Calculated properties

According to HSE06, BLaS3 (#33) has a theoretical min. direct gap of 3.49 eV and a theoretical band gap with SOC of 3.46 eV. Measurements on it find a band gap of 2.9 eV (powder, diffuse reflectance).
According to HSE06, Ba3SrSn2 (Ibam) has a theoretical min. direct gap of 0.37 eV, a theoretical band gap with SOC of 0.27 eV and a theoretical direct gap Eg,dir with spin-orbit coupling included of 0.27 eV.
According to HSE06, C7H16F3NO3S (#2) has a theoretical min. direct gap of 7.92 eV and a theoretical band gap with SOC of 7.87 eV.
According to HSE06, GdPuH2I4 (P-6m2) has a theoretical min. direct gap of 2.98 eV.
At the HSE06 level, C15H22AlNO (#2) shows a theoretical min. direct gap of 4.11 eV and a theoretical band gap with SOC of 4.08 eV.
According to HSE06, AgO6Ta2 (#12) has a theoretical min. direct gap of 2.05 eV and a theoretical band gap with SOC of 1.80 eV.
According to HSE06, C6H4ClIO (#14) has a theoretical min. direct gap of 4.31 eV, a theoretical band gap with SOC of 4.25 eV and a theoretical direct gap Eg,dir with spin-orbit coupling included of 4.27 eV.
At the HSE06 level, Cm2SBr4 (#15) shows a theoretical min. direct gap of 4.07 eV and a theoretical band gap with SOC of 3.74 eV.
At the HSE06 level, O6RuSbSn (#102) shows a theoretical min. direct gap of 1.63 eV.
At the HSE06 level, Mg4As2O (I4/mmm) shows a theoretical min. direct gap of 2.22 eV and a theoretical band gap with SOC of 1.75 eV.
According to r2SCAN+rVV10, C3H3NO2S2 (P21/c) has a theoretical min. direct gap of 2.48 eV.
At the HSE06 level, CaP2Sr2 (#72) shows a theoretical min. direct gap of 1.96 eV and a theoretical band gap with SOC of 1.96 eV.
At the r2SCAN+rVV10 level, Cl6FrH (#12) shows a theoretical min. direct gap of 2.72 eV, a theoretical band gap with SOC of 2.66 eV and a theoretical direct gap Eg,dir with spin-orbit coupling included of 2.70 eV.
According to HSE06, Ti2NbO6 (P-31m) has a theoretical min. direct gap of 1.13 eV.
At the HSE06 level, ClF3RbSb (#2) shows a theoretical min. direct gap of 5.36 eV, a theoretical band gap with SOC of 5.22 eV and a theoretical direct gap Eg,dir with spin-orbit coupling included of 5.31 eV.
At the HSE06 level, Li2Nb2S3Se (#156) shows a theoretical min. direct gap of 1.54 eV and a theoretical band gap with SOC of 1.08 eV.
At the HSE06 level, HoI6RbSn (#149) (remark: 4f levels left out) shows a theoretical min. direct gap of 3.55 eV, a theoretical band gap with SOC of 3.29 eV and a theoretical direct gap Eg,dir with spin-orbit coupling included of 3.29 eV.
At the HSE06 level, F8RbScSn2 (#2) shows a theoretical min. direct gap of 4.43 eV, a theoretical band gap with SOC of 4.07 eV and a theoretical direct gap Eg,dir with spin-orbit coupling included of 4.40 eV.
According to r2SCAN+rVV10, KLiSe3Th (#63) has a theoretical min. direct gap of 2.78 eV and a theoretical band gap with SOC of 2.68 eV.
At the HSE06 level, Na2BaFeV2O8 (C2/m) shows a theoretical min. direct gap of 2.31 eV.
According to HSE06, SrMnO3 (P63mc) has a theoretical min. direct gap of 3.90 eV. Measurements on SrMnO3 (4H hexagonal perovskite, P63/mmc) find a band gap of 2.5 eV (film, UV-Vis transmission).
At the GW (G0W0 from r2SCAN) level, AgBiS2 (R-3m) shows a theoretical min. direct gap of 1.76 eV, a quasi-particle pole strength at the valence band top of 0.76, a quasiparticle residue at the bottom of the conduction band of 0.79 and a theoretical direct gap Eg,dir with spin-orbit coupling included of 1.33 eV.
At the GW (G0W0 from r2SCAN) level, rhombohedral BiAlO3 (R3c) shows a theoretical min. direct gap of 4.47 eV, a quasi-particle pole strength at the valence band top of 0.77, a quasiparticle residue at the bottom of the conduction band of 0.83, a theoretical band gap with SOC of 4.00 eV and a theoretical direct gap Eg,dir with spin-orbit coupling included of 4.06 eV.
According to r2SCAN+rVV10, Br5CdIn2Rb (#140) has a theoretical min. direct gap of 1.88 eV.
According to r2SCAN+U, MoO6ScSr2 (#12) has a theoretical min. direct gap of 0.95 eV.
According to HSE06, C10H12IN5O3 (P21) has a theoretical min. direct gap of 4.33 eV, a theoretical band gap with SOC of 4.29 eV and a theoretical direct gap Eg,dir with spin-orbit coupling included of 4.30 eV.
According to HSE06, As2SrZn2 (#139) has a theoretical min. direct gap of 1.17 eV and a theoretical band gap with SOC of 0.68 eV.
At the HSE06 level, strontium hexafluorozirconate (SrZrF6) (#225) shows a theoretical min. direct gap of 9.34 eV and a theoretical band gap with SOC of 9.30 eV.
According to r2SCAN, CuLaSe3Sn (#62) has a theoretical min. direct gap of 1.09 eV and a theoretical band gap with SOC of 1.05 eV.
At the HSE06 level, AgIrO6Pb2 (#146) shows a theoretical min. direct gap of 0.47 eV.
At the HSE06 level, BaLaO6RuZn (#82) shows a theoretical min. direct gap of 2.68 eV.
At the GW (G0W0 from r2SCAN) level, Y3GaO6 (Cmc21) shows a theoretical min. direct gap of 6.19 eV, a quasi-particle pole strength at the valence band top of 0.78, a quasiparticle residue at the bottom of the conduction band of 0.84, a theoretical band gap with SOC of 6.03 eV and a theoretical direct gap Eg,dir with spin-orbit coupling included of 6.19 eV. When it is measured, the band gap is 5.49 eV (powder, UV-visible absorption).